GGA-PBE gives orthorhombic Ni3 Ru3 Ti1 W1 [Pmm2] (biaxial ε$_∥$ = +3%, (100) plane) an a of 3.553 Å, a length of lattice vector b of 3.870 Å, a c of 7.804 Å, a crystal density of 11.00 g/cc, a mean nearest-neighbor separation of 2.611 Å and a shortest bond length from Ti to its first coordination sphere of 2.627 Å.
GGA-PBEsol predicts that trigonal Au1 Bi1 S2 [P3m1] (at 6 GPa) has a mean atomic volume of 23.1 Å^3/atom.
LDA predicts that trigonal Cu2 In1 O4 Sc1 [P$\bar{3}$m1] has a softest optical mode frequency at q = 0 (negative if unstable) of 47.40 1/cm.
GGA-PBEsol gives Pt2Pd2GeSi3 [Pm] a mean atomic volume of 15.1 Å^3/atom.
rigid-ion Morse (force field) predicts that rutile GeO2 [P42/mnm] (+0.75% uniaxial strain along [001]) has a mean atomic volume of 9.4 Å^3/atom. In experiments on unstrained GeO2 (P42/mnm), the volume is 9.22 Å³/atom (diffraction).
GGA-PBEsol predicts that tetragonal N3 W2 Zr1 [I4/mmm] has a crystal density of 13.17 g/cc, a mean nearest-neighbor separation of 2.131 Å, an a of 3.102 Å, a c of 13.13 Å and an average W-site bond length (6 nearest neighbors) of 2.177 Å.
AM05 predicts that trigonal Ag1 Al1 S2 [P3m1] ([1$\bar{1}$00] axis strained uniaxially by +1%) (remark: doubtful) has a direction-averaged hole mass m$_h$ (harmonic mean) of 0.709 m0.
GGA-PBEsol gives trigonal Mo3 N7 W4 [P3m1] a mean atomic volume of 10.0 Å^3/atom.
GGA-PBE predicts that rhombohedral Ag1 N1 O3 [R$\bar{3}$c] has a mean atomic volume of 13.9 Å^3/atom. In experiments on Ag1 N1 O3 (Pbca), the volume is 12.97 Å³/atom (diffraction).
r²SCAN gives hexagonal In1 Mn1 O3 [P6$_3$/mmc] (spin-paired calculation) a DOS within ~0.2 eV of E$_F$ of 0.628 states/eV per atom.
r²SCAN predicts that monoclinic ordered Hg$_{0.25}$Zn$_{0.75}$Se$_{0.5}$Te$_{0.5}$ [Pm] has an a of 5.976 Å, a length of lattice vector b of 4.231 Å, a c of 8.545 Å, a crystal density of 6.224 g/cc, a mean nearest-neighbor separation of 2.538 Å and an interaxial angle β in the conventional cell of 90.22 degrees.
r²SCAN predicts that Na3Bi [Fm-3m] (at 2 GPa) has a mean atomic volume of 25.4 Å^3/atom.